First-principles data

PBEsol gives AlCo4Ti5 (P4/mmm) (-2% isotropic strain within the (110) plane) a lattice constant a of 2.876 Å, a c-axis length of 15.80 Å, a mass density of 6.382 g/cm^3, an average nearest-neighbor distance ⟨dNN⟩ of 2.509 Å, a shortest Al–neighbor distance in the first coordination shell of 2.772 Å and a maximum distance from Al to its first-shell neighbors of 2.876 Å.

r2SCAN gives W2NbGe2Si4 (Fmm2) a lattice constant a of 4.631 Å, a cell parameter along the b axis of 8.036 Å, a c-axis length of 13.87 Å, a mass density of 9.244 g/cm^3 and an average nearest-neighbor distance ⟨dNN⟩ of 2.639 Å.

r2SCAN predicts that In4AlP4Sb (Imm2) (-1.5% biaxial strain in the (001) plane) has a lattice constant a of 4.139 Å, a cell parameter along the b axis of 4.139 Å, a c-axis length of 30.17 Å, a mass density of 4.703 g/cm^3, an average nearest-neighbor distance ⟨dNN⟩ of 2.530 Å and a shortest Al–neighbor distance in the first coordination shell of 2.414 Å.

r2SCAN predicts that CuCaAsF (P4/nmm) has a lattice constant a of 3.793 Å, a c-axis length of 9.083 Å, a mass density of 5.020 g/cm^3, an average nearest-neighbor distance ⟨dNN⟩ of 2.383 Å, a shortest Ca–neighbor distance in the first coordination shell of 2.318 Å and a maximum distance from Ca to its first-shell neighbors of 2.318 Å.

r2SCAN+D3(BJ) gives NbMoWSSe5 (Cm) (+3.6% biaxial strain in the (001) plane) a lattice constant a of 18.00 Å, a cell parameter along the b axis of 3.462 Å, a c-axis length of 6.539 Å, a mass density of 6.831 g/cm^3, an average nearest-neighbor distance ⟨dNN⟩ of 2.518 Å and a shortest Se–neighbor distance in the first coordination shell of 2.553 Å.

r2SCAN gives Zn3Pb2Se5 (R3m) (under 3 GPa) a lattice constant a of 3.995 Å, a c-axis length of 57.72 Å, a mass density of 6.278 g/cm^3, an average nearest-neighbor distance ⟨dNN⟩ of 2.508 Å and a d_avg (Se site to first-shell neighbours) of 2.433 Å.

r2SCAN gives C40 TiSi2 a lattice constant a of 4.705 Å, a c-axis length of 6.561 Å, a mass density of 4.120 g/cm^3, an average nearest-neighbor distance ⟨dNN⟩ of 2.564 Å, a shortest Ti–neighbor distance in the first coordination shell of 2.586 Å and a maximum distance from Ti to its first-shell neighbors of 2.758 Å. In the lab, TiSi2 (P6422) shows a = 4.69, c = 6.49 Å (film, Bragg-Brentano X-ray diffraction). In the lab, TiSi2 (orthorhombic, Fddd) shows a density of 3.9 g/cm³.

rev-vdW-DF2 gives AsS (C2/c) a lattice constant a of 10.07 Å, a cell parameter along the b axis of 8.733 Å, a c-axis length of 9.288 Å, a mass density of 3.575 g/cm^3, an average nearest-neighbor distance ⟨dNN⟩ of 2.275 Å and a cell angle beta (conventional cell) of 103.4 degrees. Experiment gives it a = 9.958, b = 9.311, c = 8.867 Å (single crystal, single-crystal X-ray diffraction, on the paper's own axes). Experiment gives AsS (realgar, P21/c) a density of 3.56 g/cm³ (specific gravity).

r2SCAN gives AuFeSb4 (P2/m) (+1.5% isotropic strain within the (001) plane) a lattice constant a of 5.459 Å, a cell parameter along the b axis of 3.974 Å, a c-axis length of 6.489 Å, a mass density of 8.728 g/cm^3, an average nearest-neighbor distance ⟨dNN⟩ of 2.553 Å and a shortest Fe–neighbor distance in the first coordination shell of 2.451 Å.

HSE06 predicts that Mg2TiSiN4 (Pmn21) (+1% biaxial strain in the (001) plane) has a lattice constant a of 6.428 Å, a cell parameter along the b axis of 5.740 Å, a c-axis length of 4.991 Å, a mass density of 3.257 g/cm^3, an average nearest-neighbor distance ⟨dNN⟩ of 1.844 Å and a shortest Mg–neighbor distance in the first coordination shell of 2.041 Å.

HSE06 gives Ca2CdSbBi (Cmc2_1) a lattice constant a of 4.694 Å, a cell parameter along the b axis of 17.80 Å, a c-axis length of 7.333 Å, a mass density of 5.675 g/cm^3 and an average nearest-neighbor distance ⟨dNN⟩ of 3.036 Å.

HSE06 predicts that Al4InPSb4 (I-4) (under 1 GPa) has a lattice constant a of 9.566 Å, a c-axis length of 6.056 Å, a mass density of 4.439 g/cm^3 and an average nearest-neighbor distance ⟨dNN⟩ of 2.536 Å.

r2SCAN gives Mo2Ni2Si3Ge (P4mm) a lattice constant a of 3.036 Å, a c-axis length of 11.18 Å, a mass density of 7.510 g/cm^3 and an average nearest-neighbor distance ⟨dNN⟩ of 2.528 Å.

PBEsol predicts that FeCuO2 (C2/m) (-1.2% isotropic strain within the (001) plane) has a lattice constant a of 5.220 Å, a cell parameter along the b axis of 2.874 Å, a c-axis length of 5.990 Å, a mass density of 5.863 g/cm^3, an average nearest-neighbor distance ⟨dNN⟩ of 1.856 Å and a shortest O–neighbor distance in the first coordination shell of 1.818 Å. In experiments on FeCuO2 (C2/m), b = 3.04 Å (4 K, neutron powder diffraction, on the paper's own axes). In experiments on unstrained FeCuO2 (delafossite, R-3m), the density is 5.41 g/cm³.

r2SCAN predicts that WCu2MgN4 (I-42m) has a lattice constant a of 4.636 Å, a c-axis length of 8.923 Å, a mass density of 6.776 g/cm^3, an average nearest-neighbor distance ⟨dNN⟩ of 1.932 Å, a shortest N–neighbor distance in the first coordination shell of 1.879 Å and a maximum distance from N to its first-shell neighbors of 2.064 Å.

r2SCAN predicts that Nb3VAs4Te4 (C2) (at 2 GPa) has a lattice constant a of 6.496 Å, a cell parameter along the b axis of 12.77 Å, a c-axis length of 6.498 Å, a mass density of 7.595 g/cm^3, an average nearest-neighbor distance ⟨dNN⟩ of 2.704 Å and a shortest V–neighbor distance in the first coordination shell of 2.756 Å.

PBEsol predicts that MgAg6Al (P4/mmm) has a lattice constant a of 5.701 Å, a c-axis length of 4.076 Å, a mass density of 8.756 g/cm^3 and an average nearest-neighbor distance ⟨dNN⟩ of 2.834 Å.

r2SCAN predicts that Ir2Bi2O7 (Fd-3m) (-1.5% isotropic strain within the (111) plane) has a lattice constant a of 10.30 Å, a mass density of 11.11 g/cm^3, an average nearest-neighbor distance ⟨dNN⟩ of 2.067 Å, a shortest Ir–neighbor distance in the first coordination shell of 1.999 Å, a maximum distance from Ir to its first-shell neighbors of 2.029 Å and an ε⊥ (normal to the (111) plane) of 1.351 %. Measurements on unstrained Ir2Bi2O7 (cubic pyrochlore, Fd-3m) find a = 10.325 Å (powder, quoted from earlier report).

PBEsol predicts that RuGd3O7 (Cmcm) (-0.75% isotropic strain within the (010) plane) has a lattice constant a of 10.49 Å, a cell parameter along the b axis of 7.294 Å, a c-axis length of 7.321 Å, a mass density of 8.119 g/cm^3, an average nearest-neighbor distance ⟨dNN⟩ of 2.077 Å and a shortest O–neighbor distance in the first coordination shell of 1.940 Å. Experimentally, RuGd3O7 (Cmcm) has a = 10.643, b = 7.345, c = 7.38 Å (diffraction, on the paper's own axes).

r2SCAN+D3(BJ) predicts that Ta2Se (P4/nmm) (-3% biaxial strain in the (001) plane) has a lattice constant a of 3.263 Å, a c-axis length of 10.21 Å, a mass density of 13.47 g/cm^3, an average nearest-neighbor distance ⟨dNN⟩ of 2.685 Å, a shortest Se–neighbor distance in the first coordination shell of 2.630 Å and a maximum distance from Se to its first-shell neighbors of 2.924 Å. When unstrained Ta2Se (P4/nmm) is measured, a = 3.375, c = 9.832 Å.

PBEsol gives chalcopyrite LiGaTe2 (I-42d) a lattice constant a of 6.318 Å, a c-axis length of 11.77 Å, a mass density of 4.693 g/cm^3 and an average nearest-neighbor distance ⟨dNN⟩ of 2.649 Å. When LiGaTe2 (I-42d) is measured, a = 6.338, c = 11.701 Å (chalcopyrite, 300 K, powder XRD).

r2SCAN predicts that Hf2N2O (C2/m) (+1% isotropic strain within the (001) plane) has a lattice constant a of 13.73 Å, a cell parameter along the b axis of 3.271 Å, a c-axis length of 8.077 Å, a mass density of 11.21 g/cm^3, an average nearest-neighbor distance ⟨dNN⟩ of 2.121 Å and a shortest Hf–neighbor distance in the first coordination shell of 2.050 Å.

rev-vdW-DF2 gives a two-dimensional (2D) nanosheet of Ge2SeTe a lattice constant a of 4.088 Å, a cell parameter along the b axis of 4.289 Å, an average nearest-neighbor distance ⟨dNN⟩ of 2.653 Å and a vertical distance between the top and bottom atoms of 8.763 Å.

r2SCAN predicts that Ga3PAsSb (P3m1) has a lattice constant a of 4.070 Å, a c-axis length of 39.93 Å, a mass density of 5.066 g/cm^3, an average nearest-neighbor distance ⟨dNN⟩ of 2.440 Å, a shortest Ga–neighbor distance in the first coordination shell of 2.351 Å and a maximum distance from Ga to its first-shell neighbors of 2.651 Å.

r2SCAN+D3(BJ) gives C2H4Sb4 (P2_1/c) (+2% isotropic strain within the (010) plane) a lattice constant a of 3.694 Å, a cell parameter along the b axis of 16.28 Å, a c-axis length of 12.58 Å, a mass density of 4.668 g/cm^3, an average nearest-neighbor distance ⟨dNN⟩ of 1.910 Å and a shortest C–neighbor distance in the first coordination shell of 2.142 Å.

HSE06+D3 gives AlIn3Br12 (C2) a lattice constant a of 13.27 Å, a cell parameter along the b axis of 11.60 Å, a c-axis length of 6.685 Å, a mass density of 4.365 g/cm^3, an average nearest-neighbor distance ⟨dNN⟩ of 2.607 Å and a cell angle beta (conventional cell) of 100.2 degrees.

r2SCAN predicts that Zr2AgAuZn4 (Amm2) has a lattice constant a of 4.376 Å, a cell parameter along the b axis of 6.368 Å, a c-axis length of 9.736 Å, a mass density of 9.166 g/cm^3 and an average nearest-neighbor distance ⟨dNN⟩ of 2.731 Å.

HSE06+D3 gives C26H16O2 (P2_1/c) (under 0.5 GPa) a lattice constant a of 17.55 Å, a cell parameter along the b axis of 7.329 Å, a c-axis length of 6.553 Å, a mass density of 1.438 g/cm^3, an average nearest-neighbor distance ⟨dNN⟩ of 1.162 Å and a shortest H–neighbor distance in the first coordination shell of 1.077 Å. Experiment gives C26H16O2 (P21/c) a = 17.914, b = 7.661, c = 6.658 Å (single crystal, 296 K, single-crystal X-ray diffraction, on the paper's own axes).

r2SCAN+D3(BJ) predicts that 1T-VS2 (P-3m1) has a lattice constant a of 3.176 Å, a c-axis length of 5.778 Å, a mass density of 3.785 g/cm^3, an average nearest-neighbor distance ⟨dNN⟩ of 2.335 Å, a shortest S–neighbor distance in the first coordination shell of 2.335 Å and a maximum distance from S to its first-shell neighbors of 2.335 Å. In the lab, it shows a = 3.22 Å.

r2SCAN predicts that HT-PtTiGe (Pnma) (-1.5% isotropic strain within the (001) plane) has a lattice constant a of 6.312 Å, a cell parameter along the b axis of 3.824 Å, a c-axis length of 7.617 Å, a mass density of 11.40 g/cm^3, an average nearest-neighbor distance ⟨dNN⟩ of 2.511 Å and a shortest Pt–neighbor distance in the first coordination shell of 2.448 Å. Experiment gives PtTiGe (Pnma) a = 6.381, b = 3.891, c = 7.503 Å (on the paper's own axes).

HSE06+D3 gives CCl3F3Si (C2/m) (under 2 GPa) a lattice constant a of 11.35 Å, a cell parameter along the b axis of 8.880 Å, a c-axis length of 5.881 Å, a mass density of 2.283 g/cm^3, an average nearest-neighbor distance ⟨dNN⟩ of 1.663 Å and a shortest F–neighbor distance in the first coordination shell of 1.345 Å. In experiments on CCl3F3Si (C2/m), a = 11.644, b = 9.383, c = 6.227 Å (single crystal, single-crystal X-ray diffraction, on the paper's own axes).

r2SCAN predicts that Co12NbTaTi2 (P4/mmm) has a lattice constant a of 7.145 Å, a c-axis length of 3.571 Å, a mass density of 9.808 g/cm^3, an average nearest-neighbor distance ⟨dNN⟩ of 2.509 Å, a shortest Co–neighbor distance in the first coordination shell of 2.495 Å and a maximum distance from Co to its first-shell neighbors of 2.557 Å.